Computed values

Compound & Symmetry & System & Theory & Remark & Result & experiment \\
\hline
SrCo$_2$As$_2$ & I4/mmm & [001], [110] shear strain component = +2.25% & DFT (r2SCAN) & - & magnetic moment 0.24 μB per atom & - \\
NbReS2Se2 & P3m1 & - & PBE+D3(BJ) & - & average DOS within approximately ±0.2 eV of the Fermi level 0.724 states/eV per atom; spin polarisation near the Fermi level 12.02 %; highest spin moment of any atom 0.310 μB & - \\
LuLaRu6Ge4 & P6/mmm & at 3 GPa & DFT-PBE & - & average DOS within approximately ±0.4 eV of the Fermi level 0.871 states/eV per atom & - \\
NbTiSiGe & Pmmm & pressure: 10 GPa & DFT-PBE & - & longest center-to-vertex distance in the Ti coordination polyhedron 2.917 angstrom; ΔV/V -6.317 % & - \\
Si$_3$C & P-4m2 & (001) in-plane biaxial strain of +2.4% & DFT (LDA) & - & softest optical mode frequency at q = 0 (negative if unstable) 193.5 1/cm & - \\
TbTe$_2$ & P4/nmm & (001) in-plane biaxial strain of +1.5% & SevenNet-0 (machine-learned potential) & - & mean atomic volume 29.8 Å3/atom & - \\
LaTe3 & - & sheet, on the lattice of ThTe3 & PET-OMat-S (machine-learned potential) & - & softest optical mode frequency at q = 0 (negative if unstable) 16.12 1/cm & - \\
Ag$_2$CuSn & P3m1 & pressure: 5 GPa & DFT (r2SCAN) & - & mean atomic volume 17.2 Å3/atom & - \\
ZrS$_3$ & P2$_1$/m & (001) in-plane biaxial strain of -2% & MACE-MPA-0+D3(BJ) (machine-learned potential) & - & strain energy E$_s$ 7.114 meV atom⁻¹; average in-plane stress (σ$_{xx}$ + σ$_{yy}$)/2 (tensile > 0) -2.799 GPa & - \\
In$_2$MnSnTe$_4$ & I-42m & - & DFT-PBEsol & - & unit-cell edge length a 8.282 angstrom; cell length c 6.795 angstrom; crystallographic density D$_x$ 6.510 g/cm3; mean nearest-neighbour distance 2.893 angstrom & - \\
chalcopyrite-type ZnGeP$_2$ & - & - & CHGNet 0.3.0 (machine-learned potential) & - & modulus of rigidity (Hill average) 8.98 GPa; Young's modulus (Voigt–Reuss–Hill average) 25.61 GPa; elastic stiffness c11 74.17 GPa; elastic stiffness c12 59.01 GPa; elastic stiffness c13 51.70 GPa; elastic stiffness c33 58.00 GPa & - \\
NbSbO$_5$ & Cc & (001) in-plane biaxial strain of -0.8% & HSE06@PBE & - & calculated direct gap E$_g$,dir 3.843 eV & - \\
3R-MoSSe & R3m & +2% uniaxial strain along [11-20] & GFN1-xTB (tight binding) & without LO-TO splitting & highest phonon wavenumber at q = 0 (without LO–TO splitting) 360 1/cm & MoSSe (Janus 2H-type monolayer, P3m1): highest zone-centre phonon 441 cm⁻¹ (monolayer, 298 K, Raman) \\
InGaAlAs$_3$ & P3m1 & - & PET-MAD-S 1.6 (machine-learned potential) & - & softest optical mode frequency at q = 0 (negative if unstable) 47.72 1/cm & - \\
Co$_4$GeSi$_3$ & R3 & - & DFT-PBEsol & - & unit-cell edge length a 6.271 angstrom; cell length c 7.732 angstrom; crystallographic density D$_x$ 7.428 g/cm3; mean nearest-neighbour distance 2.320 angstrom; shortest Co–neighbor distance in the first coordination shell 2.309 angstrom; longest center-to-vertex distance in the Co coordination polyhedron 2.766 angstrom & - \\
Sc2GaAlO6 & Cm & - & WC & doubtful & reciprocal of the direction-averaged inverse hole effective mass 2.431 m_0 & - \\